DFT (r2SCAN) predicts that the (100) D023 Al3Hf surface (7.9 Å film) has an electron work function of 4.4 eV.
DFT-PBEsol predicts that a (001) thin film of PtAs2 (about 11 Å thick) has an electron work function of 4.7 eV.
DFT (r2SCAN) gives the (11-20) rhombohedral Ba2N surface (R-3m, no. 166) (5.9 Å film) an electron work function of 2.1 eV.
r2SCAN+D3(BJ) gives a two-dimensional crystal of orthorhombic CuTe (4 layers) an electron work function of 4.7 eV.
DFT-PBE predicts that the (110) tetragonal CoRuSi2 surface (P4/mmm, no. 123) (8.2 Å film) has an electron work function of 4.7 eV.
DFT-PBE predicts that a (111) thin film of MgLa3 (about 12 Å thick, with Ag for the outermost La) has an electron work function of 3.5 eV.
vdW-DF-cx predicts that the (10-10) trigonal Ti3CN2 surface (P-3m1, no. 164) (10.5 Å film) has an electron work function of 4.0 eV.
SCAN gives the (100) orthorhombic MoTi surface (Cmmm, no. 65) (10.9 Å film) an electron work function of 3.7 eV.
DFT-PBEsol gives a (001) thin film of ZrC (about 9 Å thick, with V for the outermost Zr) an electron work function of 4.8 eV.
AM05 predicts that the (111) L12 AgAu3 surface (Pm-3m, no. 221) (9.4 Å film) has an electron work function of 5.1 eV.
DFT-PBEsol predicts that a (110) film of NiAl (about 12 Å thick, with Sn for the outermost Al) has an electron work function of 4.3 eV.
DFT-PBE gives the (100) orthorhombic PtTiSiGe surface (Pmn21, no. 31) (5.4 Å film) an electron work function of 4.5 eV.
DFT (LDA) gives the (11-20) surface of AlCu (P-6m2) (6.9 Å film) an electron work function of 4.3 eV.
vdW-DF-cx gives the (110) fcc Al surface (5.7 Å film) an electron work function of 4.0 eV. When it is measured, the work function is 4.3 eV (fcc, (110) face, ultraviolet photoemission).
DFT-PBEsol predicts that the (010) orthorhombic NiPtGe2 surface (Pmc21, no. 26) (17.9 Å film) has an electron work function of 4.8 eV.
WC predicts that silicon substituting for aluminum (Si_Al) in a sheet of AlN (1 in 16) (remark: doubtful: the k-mesh, or the interpolation on it, may be too coarse) has an electron work function of 1.8 eV.